DFT results

Crystal	Space group	Functional	Volume [Å³ per atom]	experiment
orthorhombic ZnGeN2	-	HSE06	11.4	volume = 11.40 Å³/atom (diffraction)
CsSbSe2	P2_1/c, #14	HSEsol	35.0	volume = 35.65 Å³/atom (diffraction)
Ga2BaSi2O8	C2/c, #15	r²SCAN0	14.6	volume = 14.66 Å³/atom (diffraction)
CrOCl	Pmmn	vdW-DF-cx	15.9	-
half-Heusler SnPtMn	-	optB88-vdW	19.9	volume = 20.47 Å³/atom (diffraction)
MgB4 (magnesium boride)	Pnma, #62	r²SCAN+D4	8.8	volume = 9.04 Å³/atom (diffraction)
trigonal Bi2Mg3	-	revPBE	29.3	-
iridarsenite (IrAs2)	-	r²SCAN	17.6	volume = 17.34 Å³/atom (diffraction)
Ga2Sn2S5 (gallium tin sulfide)	Pna2_1, #33	AM05	23.7	volume = 23.33 Å³/atom (diffraction)
AlScO3 perovskite	-	BEEF-vdW	9.6	volume = 9.30 Å³/atom (293 K, diffraction)
MgO (magnesium oxide)	-	revPBE	9.9	volume = 9.28 Å³/atom (77 K, diffraction)
L12 Pt3Lu	Pm-3m, #221	rev-vdW-DF2	16.7	volume = 16.33 Å³/atom (diffraction)
MgS (magnesium sulfide)	F-43m, #216	vdW-DF-cx	22.8	MgS (Fm-3m): volume = 17.61 Å³/atom (diffraction)
CuAl2-type FeGe2	-	optB86b-vdW	14.1	-
α-As2Te3	C2/m, #12	BEEF-vdW	31.7	volume = 28.45 Å³/atom (diffraction)
YCo3B2 (yttrium cobalt boride)	P6/mmm, #191	BEEF-vdW	11.0	volume = 11.11 Å³/atom (diffraction)